crystal & space group & system & theory & calculated band gap [eV] & measured \\
\hline
YGaV2O8 & I-4 & - & PBEsol & 1.9 & - \\
cubic gallium(III) antimonide & - & - & B3LYP & 1.0 & band gap 0.8 eV (80 K, optical absorption edge) \\
Ba3La4Se9 & R3 & - & HSE06 & 2.9 & - \\
Li4AgNI2 & Immm & - & HSE06 & 2.5 & - \\
hexagonal magnesium boronitride & - & [1-100] axis strained uniaxially by -1.5% & HSE06 & 2.5 & - \\
CaAgF4 & I4/mcm & - & r2SCAN+SOC & 0.0 & - \\
TaRhRu2 & I-4m2 & - & MS1 & 0.0 & - \\
In4As3Sb & R3m & -1.5% biaxial strain in the (0001) plane & PBEsol0 & 0.2 & - \\
Ba3P2O2Se6 & P-3m1 & - & HSE06 & 2.0 & - \\
AlGaO3 & Cmc21 & - & DD-r2SCANH & 6.6 & AlGaO3 (alloy, R-3c): band gap 6.45 eV (film, XPS energy-loss onset) \\
HfHgCu4 & F-43m & - & HSE06 & 0.0 & - \\
HgAl2 & Fm-3m & - & HSE12+SOC & 0.0 & - \\
chalcopyrite silver aluminium diselenide & - & - & r2SCAN+D3(BJ) & 1.8 & band gap 2.55 eV \\
CaYRh2 & Fm-3m & same cell size and shape as CaYPt2 & HSE06 & 0.0 & - \\
Cd2MnI5Cl & Cm & - & r2SCAN+rVV10 & 2.2 & - \\
YVIr2Al & I-4m2 & - & HSE06 & 0.0 & - \\